Within GGA-PBEsol, Cd2SeTe (space group P3m1) is found to have a volume of 31 Å³ per atom. Within PET-OMat-S (machine-learned potential), LaTaO4 (space group P2/c) is found to have a volume of 14 Å³ per atom. Experiment gives LaTaO4 (Cmc21) a volume of 13.63 Å³/atom (diffraction).